DFT results

crystal & space group & case & functional & remark & average volume per atom [Å³ per atom] & measured \\
\hline
intermetallic Pd$_{5}$PtCu$_{2}$ & #139 & - & HSE06 hybrid DFT & - & 14 & - \\
tin silicide SnSi$_{5}$ & #119 & external pressure of 1.5 GPa & WC & - & 22 & - \\
AgNCO & #63 & biaxial ε$_{∥}$ = -2%, (100) plane & rVV10 & - & 16 & - \\
4H-Ge & P63/mmc & - & r2SCAN meta-GGA & - & 23 & Ge (Fd-3m): volume = 22.63 Å³/atom (diffraction) \\
Y3PdAg2 & P4/mmm & at 1.5 GPa & HSE06 hybrid DFT & - & 23 & - \\
intermetallic Ir$_{5}$Rh$_{3}$ & #123 & - & SevenNet-l3i5 (machine-learned potential) & - & 14 & - \\
hafnium zirconium oxide HfZrO$_{4}$ & #65 & - & r2SCAN meta-GGA & - & 13 & - \\
ordered Rb0.5K0.5SbS2 & #5 & +0.8% biaxial strain in the (001) plane & DFT (PBEsol) & - & 31 & - \\
B2 FeAl & - & - & HSEsol & - & 11 & volume = 12.32 Å³/atom (diffraction) \\
HfV2Al4 & I4/mmm & - & HSE06 hybrid DFT & - & 15 & - \\
rubidium sodium calcium fluoride Rb$_{2}$NaCaF$_{6}$ & #225 & external pressure of 9 GPa & SCAN+rVV10 & - & 15 & - \\
Ag$_{2}$CdGeS$_{2}$Te$_{2}$ & #42 & - & HISS & - & 27 & - \\
Mg$_{2}$STe & #122 & external pressure of 2 GPa & r²SCAN0 & - & 26 & - \\
hafnium chromium nitride HfCrN & #129 & - & r2SCAN meta-GGA & - & 12 & - \\
intermetallic TaPt & #38 & - & OFR2 & - & 16 & - \\
MgCdGe2P3As & P1 & +1.5% uniaxial strain along [010] & r2SCAN meta-GGA & - & 23 & - \\
YZr2 & R-3m & - & optB86b-vdW & - & 25 & - \\
intermetallic Y$_{3}$CuZn$_{2}$Al$_{3}$ & #189 & - & BLYP & - & 21 & - \\
L12 TiPd$_{3}$ & - & biaxial ε$_{∥}$ = +1.5%, (111) plane & r²SCAN+rVV10 & - & 15 & unstrained TiPd3 (Pm-3m): volume = 13.94 Å³/atom (diffraction) \\
La2Ag2Al & Immm & - & SevenNet-0 (machine-learned potential) & - & 26 & - \\
AlGaP2 & Pmn21 & - & r2SCAN meta-GGA & - & 20 & - \\
Ag2CuAl & P4mm & - & PET-MAD-S 1.6 (machine-learned potential) & doubtful: it relaxed to a cell whose proportions differ from the given one's by over 8% & 15 & - \\
AgIn$_{3}$As$_{2}$Se$_{2}$ & #115 & - & WC & - & 28 & - \\
hafnium zirconium tantalum nitride Hf$_{2}$ZrTaN$_{4}$ & #156 & - & r2SCAN meta-GGA & - & 11 & - \\